When KZnCl3 (Pm-3m) is calculated with PBEsol, the average volume per atom is 23.1 Å³ per atom. We ran r2SCAN on AgMg$_{5}$ (I4/mcm, #140) and found that its average volume per atom is 22.4 Å³ per atom. When MnSn$_{2}$ (P4/mmm, #123) is calculated with r2SCAN (remark: not the ground state; doubtful), the average volume per atom is 24.0 Å³ per atom. Measurements on MnSn2 (I4/mcm) find a volume of 20.13 Å³/atom (diffraction). We ran PBEsol on Mn$_{2}$Cu$_{9}$Sb (P4/mmm, #123) (3 GPa) and found that its average volume per atom is 12.5 Å³ per atom.